Calculated properties

We ran PBE on Co₂Cu (space group I4/mcm) and found that its electronic DOS in a window of about ±0.2 eV centered on the Fermi energy is 1.099 states/eV per atom, its spin polarisation near the Fermi level is -71.23 % and its largest atomic spin magnetic moment is 1.672 Bohr magnetons.
We ran PBEsol on BaPbTi2O6 (space group Pmm2) (+1.6% biaxial strain in the (010) plane) and found that its a is 3.997 angstrom, its lattice constant b is 7.774 angstrom, its unit-cell parameter c is 4.156 angstrom, its density is 6.896 g/cm^3, its mean nearest-neighbour distance is 2.039 angstrom and its shortest center-to-vertex distance in the Pb coordination polyhedron is 2.501 angstrom.
When HfTiO₄ (space group Cm) is calculated with SevenNet-0+D3(BJ) (machine-learned potential), the formation energy per atom is -3.31 eV per atom. Experimentally, HfTiO4 (orthorhombic alpha-PbO2 type, disordered, Pbcn) has a formation enthalpy of -2034 kJ/mol (powder, 298 K, oxide-melt solution calorimetry with tabulated oxide enthalpies).
We ran LDA on CdZnSe2 (space group R3m) (remark: doubtful: it includes the strain energy of another functional's geometry) and found that its relative energy vs. the P4̄m2 polymorph is 12.07 meV atom⁻¹.
When Pt₃Hg (space group Pm3̄m) is calculated with LDA, the theoretical VBM–CBM gap is 0.00 eV.
When CaZn₅ (space group P6/mmm) is calculated with PBE, the V/N is 17.6 Å^3/atom.
When TiTa2NbO8 (space group Pmmm) is calculated with PET-OMat-S (machine-learned potential), the V/N is 11.9 Å^3/atom.
When AuIn (space group R3̄m) is calculated with PBE (remark: doubtful: it relaxed to a cell whose proportions differ from the given one's by over 8%), the V/N is 22.3 Å^3/atom.
We ran PBEsol on Pb₂ZrTiO₆ (space group I4/m) (+2.4% biaxial strain in the (001) plane) and found that its E(ε) − E(0) is 12.73 meV atom⁻¹ and its mean in-plane stress σ∥ (positive = tensile) is 6.485 GPa.
We ran LDA on YSc₃GaN₅ (space group Cm) (remark: doubtful: it includes the strain energy of another functional's geometry) and found that its formation energy per atom is -2.07 eV per atom.
When a sheet of GeSSe (on the lattice of SnSSe) is calculated with LAK (remark: doubtful), the electron affinity is 5.71 eV.
We ran r²SCAN on TaNb₃Si₃Ge (space group Pm) (+2.4% uniaxial strain along [001]) and found that its electronic DOS in a window of about ±0.2 eV centered on the Fermi energy is 0.402 states/eV per atom, its E(ε) − E(0) is 5.065 meV atom⁻¹ and its applied uniaxial stress (σ > 0 for tension) is 4.044 GPa.
When 1T-VS2 (space group P-3m1) (on the lattice of TaS2) is calculated with vdW-DF-C09, the lowest zone-centre optic mode frequency (negative when imaginary) is 87.78 cm-1.
We ran PBEsol on Sn2SSe (space group Pmm2) and found that its V/N is 25.2 Å^3/atom.
When PbSiGe2 (space group P3m1) (-2.4% uniaxial strain along [1-100], other dimensions held) is calculated with PBEsol, the mean nearest-neighbour distance is 2.473 angstrom, the shortest center-to-vertex distance in the Si coordination polyhedron is 2.343 angstrom and the first-shell Si bond distance (max.) is 2.674 angstrom.
We ran PET-OMat-S (machine-learned potential) on CdMnO₃ (space group I4/mcm) (remark: without LO-TO splitting) and found that its highest Γ-point phonon frequency is 626 cm-1.
When TiPtNi₂Si₄ (space group Pm) (+1.5% uniaxial strain along [001]) is calculated with PBEsol, the first-shell Ni bond distance (max.) is 2.448 angstrom and the avg. transverse strain εT is -0.691 %.
When wurtzite GaAs (space group P6₃mc) (+3% biaxial strain in the (0001) plane) is calculated with PBEsol+D3 (remark: without LO-TO splitting), the highest Γ-point phonon frequency is 263 cm-1. Experiment gives GaAs (P63mc) a highest zone-centre phonon of 267 cm⁻¹ (nanostructure, Raman scattering at room temperature).
When a sheet of GeBiSbTe4 (+4% uniaxial strain in its plane, at right angles to a shortest lattice vector, other dimensions held) is calculated with PBE, the orientationally averaged effective hole mass (harmonic average) is 0.542 m_e, the E(ε) − E(0) is 8.939 meV atom⁻¹ and the uniaxial stress (tension positive) is 3.123 N/m.
When Ga₂NAs (space group P4̄m2) is calculated with PBEsol, the density is 5.779 g/cm^3, the mean nearest-neighbour distance is 2.133 angstrom, the a is 3.589 angstrom, the unit-cell parameter c is 5.096 angstrom and the mean distance d_avg of the 4 nearest atoms from the As site is 2.369 angstrom.
We ran PBEsol on Heusler FeCo2Ge (space group Fm-3m) and found that its density is 9.082 g/cm^3.
When BaCaTi₂O₆ (space group Pmm2) (+4.5% uniaxial strain along [010]) is calculated with r²SCAN, the first-shell O bond distance (max.) is 2.118 angstrom and the avg. transverse strain εT is -1.420 %.
We ran PET-OMAD-S (machine-learned potential) on T′-phase La₂CuO₄ (+1% uniaxial strain along [100]) and found that its E(ε) − E(0) is 0.983 meV atom⁻¹ and its applied uniaxial stress (σ > 0 for tension) is 2.183 GPa.
We ran mBJ on InLiH₂F₂ (space group R3m) (at 8 GPa) and found that its effective mass of electrons is 0.65 m_e.